orthorhombic tridymite (SiO₂) (C222₁, no. 20) | rigid-ion Morse (force field) | cell volume per atom: 15 Å³ per atom [measured: volume 15.08 Å³/atom (diffraction)]
ZnCdTe₂ (P4̄m2, no. 115), +2.4% equibiaxial strain in (110) | GW (G0W0@PBE) | computed E_g^dir: 1.450 eV
Ga₃TeSeS, nanosheet, biaxial in-plane strain ε = +3% | PBE0@PBE | computed E_g^dir: 2.703 eV
CuIr (Pm3̄m, no. 221) | GGA-PBEsol (remark: without LO-TO splitting) | highest optical phonon frequency at Γ: 252 cm⁻¹